DFT results

r²SCAN gives AlN [Fm-3m] (temperature: 300, grain: 20) a maximum directional lattice thermal conductivity at 300 K from the Boltzmann transport equation with r2SCAN of 75.39 W m-1 K-1, an average lattice thermal conductivity κL at 300 K without isotope scattering (Boltzmann transport equation, r2SCAN) of 75.43 W m-1 K-1, a r2SCAN BTE 4ph share of heat-carrying phonon scattering at T = 300 K of 5.5 %, a Λ50 at 300 K (phonon BTE, r2SCAN) of 66.4 nm, a lattice thermal conductivity κa at 300 K from r2SCAN BTE calculations of 75.39 W m-1 K-1 and a κL along b at 300 K (r2SCAN, phonon BTE) of 75.39 W m-1 K-1. As measured, AlN (P63mc) has a thermal conductivity of 170 W/(m K) (packaging ceramic).
Boltzmann equation in PET-MAD, on a structure that the potential relaxed and DFT didn't gives MgAs4 [P41212] (temperature: 300) an average lattice thermal conductivity at 300 K from the Boltzmann transport equation with a machine-learned potential of 3.75 W m-1 K-1, a highest principal lattice thermal conductivity at 300 K from the Peierls–Boltzmann equation with a machine-learned force field of 4.02 W m-1 K-1, a lattice thermal conductivity along the least conductive direction at 300 K (BTE, machine-learned potential) of 3.22 W m-1 K-1, a highest-to-lowest directional ratio of lattice thermal conductivity κl at 300 K obtained by solving the BTE with a machine learning potential (MLP) of 1.25, an average isotopically pure lattice thermal conductivity at 300 K (BTE, machine-learning potential) of 3.76 W m-1 K-1 and an average phonon linewidth-to-frequency ratio at 300 K from the Boltzmann transport equation with a machine-learned interatomic potential of 1.33 %.
r²SCAN+rVV10 predicts that HgZnO2 [I-42d] has a crystallographic density Dx of 8.73 g/cc, a formation energy ΔEcp relative to the most competing phases of 99 meV atom⁻¹, a cohesion energy of 2.99 eV/atom and a total density of states (TDOS) at EF of 0.02 per eV per atom.
derived from displacements and Berry phases for the dielectric response (r²SCAN+U) predicts that NiTiO3 [R3c] has a mean wavenumber of the polar vibrational modes of 305 cm⁻¹.
r²SCAN, for the best-conducting or the mean polarisation gives Ga2NiCu5S8 [I-4m2] (wavelength: 555, thickness: 200) a ħω_p of the lowest plasmon (most conductive polarisation or polarisation average) of 2.03 eV.
r²SCAN+U gives W4SiO12 [C2/c] a crystallographic density Dx of 5.36 g/cc.
r²SCAN gives Pt3Mg4H5 [I4mm] an incompressibility of 95 GPa.
r²SCAN predicts that the (10-17) surface of Mo2O3 [R-3c] has a vacuum work function of 4.12 eV.
r²SCAN predicts that Zr3Si4Se [Pmmn] has a modulus of rigidity (G) of 89 GPa and an elastic modulus (E) of 215 GPa.
HSE gives Re4TlRb2CsTe10 [R3] a computed energy gap of 1.61 eV.
LDA gives AlOs3Sc2 [P63/mmc] a modulus of rigidity (G) of 55 GPa and an elastic modulus (E) of 153 GPa.
r²SCAN+rVV10 gives the Sn3PbO8 (110) surface [P2] a surface energy σ of 1.60 J/m^2.
Boltzmann equation in r²SCAN+U predicts that ScMoB2O6 [R-3] (temperature: 300) (remark: without scattering by spins) has a r2SCAN+U BTE lattice thermal conductivity κ_lat at 300 K, averaged over x, y and z of 22.77 W m-1 K-1, a r2SCAN+U phonon thermal conductivity at 300 K in the direction of poorest heat conduction of 19.1 W m-1 K-1 and a κL,max/κL,min at 300 K from the r²SCAN+U phonon BTE of 1.29.
r²SCAN gives the GaZnCu2Ni (112) surface [I4mm] (ISPIN = 1) a surface energy σ of 1.48 J/m^2.
r²SCAN predicts that Au3Pd2Li10 [P6/mmm] has a crystallographic density Dx of 6.69 g/cc, a formation energy ΔEcp relative to the most competing phases of 5 meV atom⁻¹, a cohesion energy of 2.70 eV/atom and a total density of states (TDOS) at EF of 0.30 per eV per atom.
r²SCAN gives BaTeO3 [P41] an atomic volume of 19.5 Å³/atom. As measured, BaTeO3 (P21/m) has a volume of 18.76 Å³/atom (diffraction).
r²SCAN gives TcGe [Pnma] an atomic volume of 15.1 Å³/atom.
r²SCAN with spin-orbit coupling, by independent particles and with the shift to HSE06's gap, where absorption reaches 1 per μm gives Cd17Ge2Te17 [Pmm2] (gap: HSE06, wavelength: 589, thickness: 500) a photon energy at which the absorption coefficient reaches 1 μm⁻¹ with spin-orbit coupling of 0.81 eV.
r²SCAN gives Ta9MnFe10Sb10 [P-4m2] an atomic volume of 17.2 Å³/atom.
r²SCAN gives ScNbB4 [Immm] an atomic volume of 9.5 Å³/atom.
r²SCAN gives ordered Mg0.5Zn0.5Cl2 [P21/c] a lattice thermal conductivity κa at 300 K from r2SCAN BTE calculations of 1.18 W m-1 K-1, a κL along b at 300 K (r2SCAN, phonon BTE) of 0.64 W m-1 K-1, a lattice contribution to the c-axis thermal conductivity at 300 K from Boltzmann transport theory at the r2SCAN level of 1.12 W m-1 K-1, a Λ50 at 300 K (phonon BTE, r2SCAN) of 17.9 nm, an average lattice thermal conductivity κL at 300 K without isotope scattering (Boltzmann transport equation, r2SCAN) of 0.99 W m-1 K-1 and a r2SCAN BTE 4ph share of heat-carrying phonon scattering at T = 300 K of 15.0 %.
HSE predicts that Pd2Sr3O5 [Immm] has an electron Fermi-surface complexity factor calculated with the HSE06 hybrid functional of 3.9, an effective mass m* of electrons along the axis of smallest mass from the HSE06 hybrid functional of 0.19 m₀, a HSE06 electron effective mass along the heaviest direction of 8.42 m₀, a HSE06 minimum direct CB1–CB2 splitting near the CBM of 0.65 eV, an assured n-type complexity factor calculated with the HSE06 hybrid functional of 3.9 and an assured HSE06 electron DOS effective mass of 1.20 m₀.
r²SCAN predicts that Sc3P2S [P-3m1] has a crystallographic density Dx of 3.43 g/cc, a formation energy ΔEcp relative to the most competing phases of 10 meV atom⁻¹, a cohesion energy of 5.52 eV/atom and a total density of states (TDOS) at EF of 0.24 per eV per atom.
Boltzmann equation in PET-MAD, on a structure that the potential relaxed and DFT didn't gives CdSbAs [I212121] (temperature: 300) a coherence fraction κC/κL at 300 K (MLIP, BTE) of 3.08 %, a proportion of heat-carrying phonon scattering due to 4-phonon interactions at 300 K (Peierls-Boltzmann equation, machine-learning force field) of 10.9 %, a Λ50 at 300 K (phonon BTE, MLIP) of 48.0 nm, a 300 K lattice thermal conductivity (LTC) along a from the Peierls–Boltzmann equation using a machine-learned potential of 2.06 W m-1 K-1, a MLIP-based phonon thermal conductivity in the b direction at 300 K from Boltzmann transport theory of 1.94 W m-1 K-1 and a c-axis κ_lat at 300 K from Boltzmann transport with a machine-learned force field of 3.30 W m-1 K-1.
HSE06+D3 gives AlCdCsSb2 [Pnma] a computed minimum direct band gap of 0.41 eV and a crystallographic density Dx of 5.60 g/cc.
HSE gives ordered CsCdIn0.5Al0.5Te3 [C2] a computed minimum direct band gap of 2.13 eV, a crystallographic density Dx of 4.78 g/cc and a formation energy ΔEcp relative to the most competing phases of 11 meV atom⁻¹.
HSE predicts that GaGe2P [I-42d] (carriers: electrons) has a smallest HSE06 direct gap between the first and second conduction bands near the band edge (up to 5 eV) of 0.01 eV.
r²SCANh gives SrLaNi2O6 [Fm-3m] a computed energy gap of 0.00 eV.
r²SCAN+rVV10 gives RhIrS3 [R-3] an atomic volume of 16.2 Å³/atom.
r²SCAN predicts that NiGe3P4 [I-42m] has an atomic volume of 18.8 Å³/atom.
r²SCAN gives ordered PdI1.5Br0.5 [P21] an atomic volume of 34.8 Å³/atom.
Boltzmann equation in PET-MAD, on a structure that the potential relaxed and DFT didn't predicts that ZnBe31O32 [P-43m] (temperature: 300) has a proportion of heat-carrying phonon scattering due to 4-phonon interactions at 300 K (Peierls-Boltzmann equation, machine-learning force field) of 2.7 %, a Λ50 at 300 K (phonon BTE, MLIP) of 53.7 nm, a 300 K lattice thermal conductivity (LTC) along a from the Peierls–Boltzmann equation using a machine-learned potential of 81.33 W m-1 K-1, a MLIP-based phonon thermal conductivity in the b direction at 300 K from Boltzmann transport theory of 81.33 W m-1 K-1 and a c-axis κ_lat at 300 K from Boltzmann transport with a machine-learned force field of 81.33 W m-1 K-1.